crystal; symmetry; case; functional; remark; result; experiment
TiNiSi4; #38; at a pressure of 7.5 GPa; r2SCAN; -; "longest distance from Ni to its first shell of neighbours 2.646 Å; change in volume -5.438 %"; -
h-BN; #194; -0.75% axial strain in the [0001] direction; rev-vdW-DF2; without LO-TO splitting; top optical phonon 1346 cm-1; unstrained BN (hexagonal, P63/mmc): highest zone-centre phonon = 1370 cm⁻¹ (Lorentz oscillator parameters from literature infrared data)
ordered Hf0.75Zr0.25O2; #121; under biaxial strain of +3% in the (100) plane; PBEsol; -; "energy relative to the unstrained cell 22.61 meV/atom; mean in-plane stress, positive in tension 9.617 GPa"; -
FeCo9; #38; -3% axial strain in the [010] direction; r2SCAN; -; net moment 1.84 μB/atom; -
InAl7N8; Cm; -; r2SCAN; doubtful: it includes the strain energy of another functional's geometry; energy of formation -1.46 eV/atom; -
WMoN2; P-6m2; -; PBE; -; volume 10.3 Å³/atom; -
TiTaRu2; P4/mmm; +2% biaxial strain in the (110) plane, other dimensions held; PBEsol; -; "density of states within about 0.2 eV of the Fermi level 0.826 states/eV per atom; mean Fermi velocity 3.415 10⁵ m/s; energy relative to the unstrained cell 17.68 meV/atom; mean in-plane stress, positive in tension 10.01 GPa"; -
V3Fe2Cd6Al2; #217; -; PBE; -; calculated gap between filled and empty bands at the mesh's k-points, which can be wider than the band gap (0 if under 0.1 eV) 0.00 eV; -
CdO; #152; fixed HgO cell; r²SCAN+rVV10; doubtful; density of states within about 0.4 eV of the Fermi level 0.027 states/eV per atom; -
GeSc2Sb2Te7; #156; -; rVV10; -; "elastic constant C13 23.19 GPa; elastic constant C33 56.41 GPa; elastic constant C44 24.47 GPa"; -
SrZrGaSb; #38; -; SevenNet-0 (machine-learned potential); doubtful: it relaxed to a cell whose proportions differ from the given one's by over 8%; "shear modulus (Hill average) 17.85 GPa; Young's modulus (Hill average) 48.51 GPa; Poisson's ratio (Hill average) 0.359; longitudinal speed of sound in a polycrystal 3.848 km/s; transverse speed of sound in a polycrystal 1.804 km/s; elastic Debye temperature 199.0 K"; -
VReS4; -; sheet, +2% biaxial strain in its plane; PBEsol; -; mean electron mass 0.51 m_e; -
Cs2Cr6O13; #12; -; PBE+U; -; "lattice constant a 16.10 Å; lattice constant b 3.949 Å; lattice constant c 8.960 Å; β of the conventional cell 101.3 °"; -
HfNi2Sb; P63/mmc; -1.5% biaxial strain in the (11-20) plane; PBE; -; "density of states within about 0.2 eV of the Fermi level 0.666 states/eV per atom; energy relative to the unstrained cell 5.058 meV/atom; mean in-plane stress, positive in tension -3.451 GPa"; -
CoNiB2; #31; -1% axial strain in the [100] direction; PBE; -; "density of states within about 0.2 eV of the Fermi level 0.455 states/eV per atom; energy relative to the unstrained cell 0.678 meV/atom; uniaxial stress, positive in tension -2.989 GPa"; -
MoRu; #187; at a pressure of 5 GPa; rev-vdW-DF2; -; volume 14.5 Å³/atom; -
GeSb2Te4; -; two-dimensional crystal; LDA; doubtful; ionization energy 5.35 eV; -
Sr2RuSnO6; I4/m; at 5 GPa; PBEsol; -; "lattice constant a 5.519 Å; lattice constant c 8.051 Å; density 6.649 g/cm³; mean distance to the nearest neighbour 2.087 Å; shortest distance from O to its first shell of neighbours 1.973 Å; longest distance from O to its first shell of neighbours 2.052 Å"; -
Ga6NP5; #21; -; GFN1-xTB (tight binding); -; lowest optical phonon at the zone centre (negative if imaginary) 84.94 cm⁻¹; -
InAs; -; +2% axial strain in the [111] direction; LDA; -; lowest optical phonon at the zone centre (negative if imaginary) 210.7 cm⁻¹; -
CrMoN2; P-3m1; at 8 GPa; PBE; doubtful; "density of states within about 0.2 eV of the Fermi level 0.658 states/eV per atom; mean Fermi velocity 4.499 10⁵ m/s"; -
ZrGeO4; #65; -; PBEsol; -; calculated band gap 1.22 eV; -
WS2; #194; under biaxial strain of +1.2% in the (0001) plane; HSE06; -; calculated band gap 1.36 eV; unstrained WS2 (P63/mmc): band gap = 1.4 eV (bulk, indirect)
AlSb; F-43m; -; WC; -; energy of formation -0.14 eV/atom; formation enthalpy = -50.2 kJ/mol (cubic, 298 K)